DFT-r2SCAN predicts that orthorhombic ZnLi2S2 [Fdd2, No. 43] has a net spin moment of 0.00 μB per atom.
DFT-r2SCAN gives monoclinic MoTaAs2S4 [P2/m, No. 10] a net spin moment of 0.00 μB per atom.
DFT-r2SCAN gives cubic Al4HoPr [F-43m, No. 216] a ΔHf of -0.54 eV per atom.
DFT-r2SCAN predicts that the (010) surface of Ag11Sb [Cmcm] has a vacuum work function of 4.48 eV.
HSE06+D3 predicts that defect chalcopyrite Ga2ZnSe4 has a theoretical Eg of 2.65 eV. When it is measured, the band gap is 2.2 eV (defect chalcopyrite, 298 K, approximate).
DFT-PBEsol gives TiC on 2.8 nm HfO2 and 0.4 nm SiO2, cap plane with 3 Ta, oxygen plane with 3 vacant, contact plane with 4 vacant a work of separation W_sep of 10.4 J m⁻².
DFT-r2SCAN predicts that SrTiF6 [R-3m] has an ε∞ (r2SCAN) of 2.52.
DFT-r2SCAN gives tetragonal TiCaN2 [P4/nmm, No. 129] a mean atomic volume of 13.4 A^3/atom. In experiments on TiCaN2 (Pmmn), the volume is 13.41 Å³/atom (293 K, diffraction).